optB86b-vdW gives orthorhombic NiPd4RuSi3 [Amm2] a density of states within about 0.2 eV of the Fermi level of 0.484 states/eV per atom.

optB86b-vdW predicts that monoclinic AgAuPt8 [P2/m] has a density of states within about 0.2 eV of the Fermi level of 1.413 states/eV per atom.

AM05 predicts that monoclinic Se3Ta2 [P2_1/m] (uniaxial [100] strain of +0.5%) has a density of states within about 0.2 eV of the Fermi level of 0.429 states/eV per atom.

N12-SX gives trigonal B2InN2Sb [P3m1] a density of states within about 0.2 eV of the Fermi level of 0.122 states/eV per atom.

LAK predicts that cubic CHfRu3 [Pm-3m] (ε_biax = +1.6% in the (110) plane, all other strains zero) has a density of states within about 0.2 eV of the Fermi level of 0.274 states/eV per atom.

TASK gives cubic AuRhSnTi [F-43m] a density of states within about 0.2 eV of the Fermi level of 0.643 states/eV per atom and a mean Fermi velocity of 3.817 10⁵ m/s.

In the lab, Mn3Pt (Pm-3m) shows an ordered moment of 3 μB (for Mn, give or take 0.3, at 77 K, by neutron diffraction, on a powder). rMS-RPBEl predicts that cubic Mn3Pt [Pm-3m] (remark: not the ground state) has a density of states within about 0.2 eV of the Fermi level of 1.013 states/eV per atom, a mean Fermi velocity of 3.705 10⁵ m/s, a spin polarisation near the Fermi level of 5.43 % and a largest spin moment on one atom of 1.088 μB.

rev-vdW-DF2 gives rhombohedral Rh4Sc2SnZn [R-3m] a density of states within about 0.2 eV of the Fermi level of 0.194 states/eV per atom.